Computed values

* V2Al5 (P4/mbm, no. 127), (100) surface plane, 9.0 Å film: PBEsol surface energy σ 2.08 J m-2
* CsCl, (001) film, about 14 Å thick, with Tl for the outermost Cs: HSE06 calculated smallest direct gap 4.516 eV
* HfIr3 (Pm-3m), (111) surface, 6.8 Å film: PBE D(E) averaged from about 0.2 eV below to about 0.2 eV above E_F 1.110 states/eV per atom
* magnesium oxide (MgO) (Fm-3m, no. 225), (110) surface plane, 10.4 Å film: PBE electron affinity 2.60 eV; vs observed: MgO (Fm-3m): electron affinity 1.2 eV
* Al2Cu (C2/m, no. 12), (001) surface plane, 18.0 Å film: PBEsol (remark: doubtful: it includes the strain energy of another functional's geometry) surface energy σ 0.92 J m-2
* Ca4F6BrCl (Pm, no. 6): PBEsol average electronic part of the relative permittivity 2.621
* 3R-tungsten disulfide: PET-MAD-S 1.6+D3(BJ) (machine-learned potential) cell volume per atom 17.9 A^3/atom; vs observed: volume 17.74 Å³/atom (diffraction)
* ordered Ga0.5Al0.5As (R3m, no. 160), neutral vacancy on the As sublattice (next to 4 Ga), 32-atom cell, from the pure elements: r2SCAN ΔE_f 3.55 eV
* Si2GeN4 (P2_1/m, no. 11), (010) surface plane, 7.5 Å film: HSE06 electron affinity 4.59 eV
* Si7C (Cm, no. 8), neutral C-on-Si antisite defect (site 6 of 7), 32-atom cell: GFN1-xTB (tight binding) D(E) averaged from about 0.4 eV below to about 0.4 eV above E_F 0.254 states/eV per atom
* ordered Sc0.6Al0.4N (C2/m, no. 12): PET-MAD-S 1.6 (machine-learned potential) VRH shear modulus G 172.9 GPa, modulus of elasticity (Hill average) 408.1 GPa
* TiCuAl (P3m1, no. 156), (11-20) surface plane, 6.9 Å film: rev-vdW-DF2 (remark: doubtful: it includes the strain energy of another functional's geometry) surface energy σ 1.59 J m-2
* ordered CdSnAs0.5P1.5 (C2, no. 5): LDA (remark: doubtful: the gap is so narrow that the bands may be inverted) reciprocal of the direction-averaged inverse hole effective mass 0.065 m0
* WSSe (P-6m2, no. 187), neutral vacancy on the S sublattice, 24-atom cell, from the pure elements: PET-MAD-S 1.6+D3(BJ) (machine-learned potential) ΔE_f 3.94 eV
* SnPtS4 (P2/m), sheet, 3 layers: GLLB-SC calculated E_g 1.70 eV
* Pt3S2Se4 (C2/m, no. 12): PET-OMAD-S+D3(BJ) (machine-learned potential) cell volume per atom 17.9 A^3/atom
* baddeleyite-type TaNO: PBEsol mean Ta–neighbor distance (7 nearest neighbors) 2.088 Å
* ordered W0.5Mo0.5C (P-6m2, no. 187), (11-20) surface plane, 8.7 Å film: PBEsol surface energy σ 3.97 J m-2
* Pt2Ni5 (R-3m, no. 166): PBE (remark: doubtful: it includes the strain energy of another functional's geometry) heat of formation 0.03 eV atom⁻¹
* diamond cubic silicon: PW91 VRH shear modulus G 62.73 GPa, modulus of elasticity (Hill average) 152.4 GPa, single-crystal elastic constant C11 153.5 GPa, single-crystal elastic constant C12 56.69 GPa, single-crystal elastic constant C44 74.63 GPa, Hill-averaged Poisson ratio 0.214; vs observed: shear modulus 66.5 GPa, Young's modulus 160 GPa (300 K, nominal value), C11 166 GPa (cubic, single crystal, 298 K), C12 63.9 GPa (diamond, single crystal, pure), C44 79.5 GPa (single crystal), Poisson's ratio 0.28 (diamond cubic, 300 K, (100) orientation)
* Cr2SbTe (P-6m2, no. 187): HSEsol total magnetic moment per atom 1.74 μ_B/atom
* Cs2HgO2 (I4/mmm, no. 139), neutral vacancy on the O sublattice, under -2% of biaxial strain in the (001) plane, 25-atom cell: PBEsol+D3 calculated width of the largest electronic gap close to E_F 1.586 eV, calculated ε(lowest unoccupied) − ε(highest occupied) 1.586 eV
* KBiTe2 (R-3m), P substituting for Te, under -0.8% of biaxial strain in the (0001) plane, 1 in 14: PBE ΔE_sub 1.89 eV
* Sn2GeSeTe2 (P3m1, no. 156), (11-20) surface plane, 8.5 Å film: optB86b-vdW ionization energy 4.88 eV
* WSeTe (R3m, no. 160): r2SCAN+rVV10 (remark: doubtful: it includes the strain energy of another functional's geometry) heat of formation -0.30 eV atom⁻¹
* titanium aluminum carbide 312 (Ti3AlC2) (P6_3/mmc, no. 194), vanadium-on-Ti substitution (3-fold site), 1 in 24: r2SCAN D(E) averaged from about 0.4 eV below to about 0.4 eV above E_F 0.299 states/eV per atom
* ZrSSe (P6_3mc, no. 186), isolated sheet, 1 layer: PBE (remark: doubtful) electron affinity 5.59 eV
* Al5GaN6, slab model of the (10-10) surface, about 9 Å thick ({11-20} on the underlying hexagonal axes), with B for the outermost Al: PBEsol electron affinity 3.03 eV
* zinc-blende gallium phosphide (F-43m, no. 216), (110) surface plane, 7.8 Å film: HSE06@PBE ionization energy 5.82 eV; vs observed: ionisation energy 5.98 eV (single crystal, (110) face, 1x1 surface)
* TlGaSeTe (P4/mbm, no. 127), (100) surface plane, 12.7 Å film: PBE mean distance to the closest neighbouring atom 2.723 Å, height difference between the highest and lowest nuclei in the film 11.34 Å, minimum atomic pair distance r_min 2.441 Å
* ordered CoNiAs0.5P1.5 (Pmm2, no. 25): LDA D(E) averaged from about 0.4 eV below to about 0.4 eV above E_F 0.552 states/eV per atom, Γ-point frequency of the computational cell's topmost phonon branch 393.5 cm⁻¹
* WGeSi (I4mm): PET-OMAD-S (machine-learned potential) VRH shear modulus G 153.0 GPa, modulus of elasticity (Hill average) 365.6 GPa, single-crystal elastic constant C11 363.6 GPa, single-crystal elastic constant C12 118.8 GPa, single-crystal elastic constant C13 96.57 GPa, single-crystal elastic constant C33 451.6 GPa